{"compound": "Sr₂Sc₂CAs₂", "space_group": "P6̄m2, no. 187", "system": "neutral vacancy on the Sc sublattice (V_{Sc}) (6-fold site), 28-atom cell", "method": "GGA-PBEsol", "mean outward relaxation of the nearest neighbours around the defect [angstrom]": -0.015, "maximum host-atom displacement [angstrom]": 0.295}
{"compound": "thortveitite (scandium disilicate)", "space_group": "C2/m, no. 12", "system": "neutral Sc antisite on the Si site (Sc_{Si}), 33-atom cell, from the pure elements", "method": "MACE-MPA-0+D3(BJ) (machine-learned potential)", "E_form [eV]": 1.76}
{"compound": "CuAl₇", "space_group": "Pmmm, no. 47", "system": "(110) facet, 4.6 Å film", "method": "GGA-PBEsol", "work function Φ [eV]": 4.28}
{"compound": "aluminum antimonide (AlSb)", "space_group": "F4̄3m, no. 216", "system": "(110) facet, 6.5 Å film", "method": "HSE06 hybrid DFT", "EA [eV]": 4.95, "lab value": "electron affinity 3.6 eV (single crystal, (110) face, 300 K)"}
{"compound": "rutile vanadium dioxide", "space_group": "P4₂/mnm, no. 136", "system": "(100) facet, 4.6 Å film", "method": "GGA-PBE", "γ_surf [J/m2]": 0.59}
{"compound": "Sn", "space_group": "I41/amd", "method": "GFN1-xTB (tight binding)", "V/N [Å^3/atom]": 34.4, "lab value": "Sn (I4/mmm): volume 29.51 Å³/atom (diffraction)"}
{"compound": "ordered GeTe₀.₅Se₀.₅", "system": "freestanding sheet", "method": "GGA-PBE", "EA [eV]": 3.38}
{"compound": "Bi₂SbGaTe₆", "space_group": "Cm, no. 8", "method": "rev-vdW-DF2", "a-axis length [angstrom]": 20.50, "unit cell dimension b [angstrom]": 4.287, "c lattice constant [angstrom]": 7.489, "ρ [g/cm3]": 7.014, "average nearest-neighbor distance [angstrom]": 2.960, "angle between the a and c axes of the conventional cell [deg]": 98.36}